Calculated properties

Q: What does HSE06 give for a substitutional Pb impurity at the Si site in gamma-dimagnesium silicate (sublattice concentration 1/8)?
A: The calculated widest gap near the Fermi level is 4.516 eV and the calculated gap between filled and empty levels is 4.516 eV.
Measurements on undoped Mg2SiO4 (forsterite, olivine, Pnma) find a band gap of 8.8 eV (approximate).

Task: estimate the HSE06 result for wolframite-type scandium orthotantalate.
Answer: median energy of the optical transitions 10.05 eV

Task: estimate the HSEsol+SOC result for the (010) facet of cadmium monosulfide (CdS) (#59) (12.7 Å thick film).
Answer: ionization potential 6.53 eV
When CdS (P63mc) is measured, the ionisation energy is 7.26 eV (photoemission).

Q: What does SOGGA give for a substitutional Nb impurity at the W site in WCrFe intermetallic (#74) (sublattice concentration 1/12)?
A: The density of states within about 0.4 eV of the Fermi level is 1.214 states/eV per atom.

Task: estimate the PBEsol result for a neutral Fe monovacancy in Ti2FeCoSb2 (titanium iron cobalt antimonide) (#115) (supercell size: 24 atoms, reference: pure elements).
Answer: formation energy 0.45 eV

Task: estimate the HSE06 result for KSeO4 (#2).
Answer: mean electron effective mass 1.09 electron masses

Q: What does r²SCAN give for a neutral O monovacancy in cubic double perovskite Ba2UZnO6 (40-atom simulation cell) (remark: doubtful: the cell isn't fully relaxed)?
A: The net spin moment of the cell is 2 μB and the largest spin moment on one atom is 0.846 μB.

Q: What does r²SCAN give for Ti2Rh8Zn3InGa2 (#139)?
A: The density of states within about 0.4 eV of the Fermi level is 0.238 states/eV per atom and the energy of mixing from TiRh4Zn2Ga and TiRh4In2Ga in the P4/mmm structure is 5.612 meV/atom.